1. S2 Ti1, atomically thin sheet, +1% in-plane biaxial strain: GFN1-xTB (tight binding) calculated E$_{gap}$ 0.55 eV
2. C2H6Zn (space group P21/c), at 1 GPa: rVV10 (remark: doubtful) m$_h$* (harmonic average over directions) 2.178 m0
3. orthorhombic tridymite (SiO$_2$) (space group C222$_1$, #20), -2% [100] uniaxial strain: HSEsol calculated smallest valence-to-conduction band gap at the same k-point 7.408 eV; vs expt.: unstrained SiO2 (P42/mnm): optical gap 8.75 eV (single crystal, 290 K, optical absorption threshold)
4. Ca2 Sr1 Te3 (space group C2/m, #12), ordered C2/m structure: MACE-MPA-0 (machine-learned potential) polycrystalline transverse sound velocity 2.259 km/s, Debye temperature from elastic constants 228.7 K
5. ordered ZrS$_{0.2}$Se$_{1.6}$Te$_{0.2}$ (space group P3m1, #156): r²SCAN+D3(BJ) ΔE$_f$ -1.55 eV/atom
6. Ag1 Li2 Sr1 (space group Cmcm, #63): HSE06 polycrystalline shear modulus in the Voigt-Reuss-Hill approximation 7.66 GPa, E$_{VRH}$ 20.19 GPa, Poisson's ratio ν$_H$ in the Hill approximation 0.318, speed of sound (longitudinal, polycrystalline) 2.978 km/s, polycrystalline transverse sound velocity 1.537 km/s, Debye temperature from elastic constants 171.2 K
7. As1 Hf2 K1 O6 (space group Amm2, #38): r²SCAN (remark: doubtful) m$_h$* (harmonic average over directions) 1.890 m0
8. Ce1 F1 S1 (space group P6$_3$/mmc, #194): GGA-PBEsol spin polarisation near the Fermi level 96.39 %, maximum site-projected spin moment 0.872 Bohr magnetons
9. GdMoO4 (space group I41/amd): r²SCAN (remark: doubtful: it includes the strain energy of another functional's geometry) ΔE$_f$ -2.79 eV/atom
10. Ag2 Ba1 Ge1 S3 Se1 (space group P2$_1$, #4): GGA-PBEsol ΔE$_f$ -0.78 eV/atom
11. Ru8 W1 (space group I4/mmm, #139): r²SCAN elastic stiffness constant C$_{33}$ 483.7 GPa, elastic stiffness constant C$_{44}$ 235.2 GPa, Poisson's ratio ν$_H$ in the Hill approximation 0.276, speed of sound (longitudinal, polycrystalline) 6.522 km/s, polycrystalline transverse sound velocity 3.628 km/s, Debye temperature from elastic constants 501.4 K
12. Fe4 Mn1 Ni2 Pd1 (space group Pmmm, #47): GGA-PBEsol unit cell dimension a 3.694 Å, b 5.047 Å, unit cell dimension c 5.064 Å, D$_{calc}$ 8.831 g/cc, mean nearest-neighbour (NN) spacing 2.466 Å